Computed values

crystal	symmetry	case	theory	remark	result	experimental value
Ni2Pt2GeSi3	Pm	+1.6% uniaxial strain along [010], other dimensions held	PBE	-	calculated band gap Eg 0.00 eV	-
cubic Li2O	Fm-3m, cubic	(111)-plane biaxial strain: +2%, cell clamped out of plane	PBE+D3(BJ)	-	E_strained − E_unstrained 4.138 meV atom⁻¹; average of the two in-plane principal stresses (tension taken as positive) 4.102 GPa	-
rhombohedral ordered Sc0.5Ga0.5N	R-3m, rhombohedral	biaxially strained by +1% in the (10-10) plane	r2SCAN	-	calculated band gap Eg 1.85 eV	-
orthorhombic Al8Cu3Pt2Co3	Pmm2, orthorhombic	biaxially strained by +2.4% in the (001) plane	PBEsol	-	mean atomic volume 12.8 Å3/atom	-
monoclinic Cd4S2SeTe	Cm, monoclinic	+3% strain applied along the [010] axis	PBE	-	calculated direct band gap 0.764 eV	-
orthorhombic ordered Hf0.75Zr0.25O2	Amm2, orthorhombic	+0.8% strain applied along the [100] axis	optB88-vdW	doubtful	hole eff. mass (directional harmonic avg.) 1.230 mₑ	-
rhombohedral Sn2LaBaO6	R32, rhombohedral	under 6 GPa	CHGNet 0.3.0 (machine-learned potential)	-	mean atomic volume 14.1 Å3/atom	-
tetragonal ordered MgTe0.5S0.5	P-4m2, tetragonal	-	PET-OMAD-S+D3(BJ) (machine-learned potential)	-	mean atomic volume 26.5 Å3/atom	-
hexagonal ordered W0.5Mo0.5S2	P-6m2, hexagonal	-	rVV10	-	arithmetic mean of the Voigt and Reuss shear moduli 37.36 GPa; Hill-averaged Young's modulus 92.47 GPa; elastic constant C11 216.4 GPa; elastic constant C12 54.11 GPa; elastic constant C13 12.93 GPa	-
B1 LiH	-	-1.5% strain applied along the [110] axis	PBE+D3(BJ)	-	mean atomic volume 7.2 Å3/atom	unstrained LiH (Fm-3m): volume 8.16 Å³/atom (diffraction)
SnSiGe2	P3m1	+1.5% uniaxial strain along [11-20]	GFN1-xTB (tight binding)	-	mean atomic volume 25.9 Å3/atom	-
KYSn2O6	P4/mmm	-	PBEsol	-	bulk elastic modulus 159 GPa	-
tetragonal SnCdO2	P4mm, tetragonal	constrained to the MgSnO2 lattice	rev-vdW-DF2	-	hole eff. mass (directional harmonic avg.) 1.374 mₑ	-
tetragonal PtAl2	I4/mcm, tetragonal	-	PBEsol	-	near-Fermi-level density of states (DOS, window half-width ≈ 0.4 eV) 0.390 states/eV per atom	-
rhombohedral TaHfCSi	R3m, rhombohedral	-	r2SCAN	-	near-Fermi-level density of states (DOS, window half-width ≈ 0.2 eV) 0.612 states/eV per atom; average Fermi velocity 4.190 10⁵ m/s	-
TiSnPt2S8	C2/m	+1.2% biaxial strain in the (001) plane	PBE	-	hole eff. mass (directional harmonic avg.) 0.784 mₑ; E_strained − E_unstrained 1.611 meV atom⁻¹; average of the two in-plane principal stresses (tension taken as positive) 1.079 GPa	-
LuNi5	P6/mmm	+1.2% biaxial strain in the (11-20) plane	MACE-MPA-0 (machine-learned potential)	-	mean atomic volume 13.5 Å3/atom	unstrained LuNi5 (P6/mmm): volume 13.39 Å³/atom (diffraction)
C	Fd-3m	-	GW (G₀W₀@PBE)	-	calculated direct band gap 7.330 eV	smallest direct gap 7.4 eV (diamond, single crystal, 300 K, type IIa, optical)
Mg3ZnO4	Cmmm	-	WC	-	arithmetic mean of the Voigt and Reuss shear moduli 111.9 GPa; Hill-averaged Young's modulus 272.5 GPa; ΔE relative to R-3m -4.96 meV atom⁻¹	-
monoclinic ordered SnS1.5Se0.5	Pm, monoclinic	-	LDA	doubtful	electron effective mass m* 0.31 mₑ	-
tetragonal Al4Cu11Ag	P-4m2, tetragonal	under 9 GPa	PBEsol+D3(BJ)	-	near-Fermi-level density of states (DOS, window half-width ≈ 0.4 eV) 0.290 states/eV per atom	-
hexagonal Au5Sr	P6/mmm, hexagonal	-	r2SCAN	doubtful	near-Fermi-level density of states (DOS, window half-width ≈ 0.2 eV) 0.380 states/eV per atom	-
ZrO2	P42/nmc	-	r2SCAN	-	arithmetic mean of the Voigt and Reuss shear moduli 75.04 GPa; Hill-averaged Young's modulus 199.3 GPa; elastic constant C11 379.8 GPa; elastic constant C12 228.5 GPa; elastic constant C13 66.96 GPa	Young's modulus 200 GPa (tetragonal (Y-TZP), ceramic, yttria-stabilised); ZrO2 (monoclinic, P21/c): shear modulus 96.3 GPa (polycrystal, 298 K)
tetragonal ZrAl2CaO6	P4/mmm, tetragonal	-	MACE-MPA-0 (machine-learned potential)	-	mean atomic volume 10.0 Å3/atom	-